rhombohedral La4Ti3O12 in R-3; r2SCAN; magnetization M: 0.00 μB/atom
O3-NaRhO2; r2SCAN+rVV10; ρ: 6.18 g/cm^3; E_hull (compound itself excluded from the hull): -83 meV/atom; cohesive energy (E_coh): 4.55 eV atom⁻¹
rhombohedral Cs2BiReO6 in R3m, gap: HSE06, wavelength: 589, thickness: 500; HSE06 (with PBE's spin-orbit coupling added); calculated Eg^dir − Eg (with SOC): 0.11 eV
rhombohedral AlCrO3 in R-3; r2SCAN+rVV10; max. atomic moment: 2.37 μ_B; volume magnetization μ0M: 0.00 T; E(lowest non-FM order) − E(FM): -100 meV per magnetic atom
Sr3WO4F4 in P-43m; r2SCAN; ω_max(Γ) without LO-TO splitting: 903 cm-1; position of the strongest Raman peak between 700 and 1400 cm⁻¹: 903 cm-1; Raman scattering efficiency of the strongest peak in the 700–1400 cm⁻¹ range: 71.1 10⁻⁹ per cm and steradian; Raman efficiency summed over all non-longitudinal modes between 700 and 1400 cm⁻¹: 84.9 10⁻⁹ per cm and steradian; peak area of the strongest Raman mode in the 700–1400 cm⁻¹ region normalized to the area of the entire spectrum: 38 %
cubic Pd2CuZn in Fm-3m; PBEsol; ρ(300 K) with SOC for 8 nm × 8 nm wire: 30.3 micro-ohm cm
monoclinic LaOS in C2/m; r2SCAN with independent particles and G0W0's gap, at 315 nm; refractive-index anisotropy Δn at 315 nm (when below the direct energy gap): 0.310; index of refraction at λ = 315 nm (if hν is below the direct bandgap): 2.45
YPTe in Pnma; r2SCAN; magnetization M: 0.00 μB/atom
tetragonal Li3MgSn4 in P4/mmm; PBEsol; ρ: 5.14 g/cm^3; density of states at the Fermi level: 0.35 per eV per atom
Ti2Mo2AlC3 MAX phase; r2SCAN; magnetization M: 0.00 μB/atom
trigonal ZrNiP8 in P-31c; r2SCAN; atomic volume: 16.2 Å³/atom
wolframite-type zinc tungstate; r2SCAN (remark: without LO-TO splitting); highest phonon wavenumber at q = 0 (without LO–TO splitting): 901 cm-1 [expt.: highest zone-centre phonon = 906.9 cm⁻¹ (Raman scattering)]
BrCl in Cmcm; r2SCAN+rVV10 (remark: without LO-TO splitting); highest phonon wavenumber at q = 0 (without LO–TO splitting): 278 cm-1
orthorhombic Sr3Mg5BeN6 in Cmc2_1; r2SCAN+rVV10; atomic volume: 13.6 Å³/atom
orthorhombic TaPt2 in Cmcm; r2SCAN; magnetization M: 0.00 μB/atom
NaAlSi in P4/nmm; r2SCAN+rVV10; ρ: 2.12 g/cm^3; E_hull (compound itself excluded from the hull): -100 meV/atom; cohesive energy (E_coh): 3.37 eV atom⁻¹; density of states at the Fermi level: 0.12 per eV per atom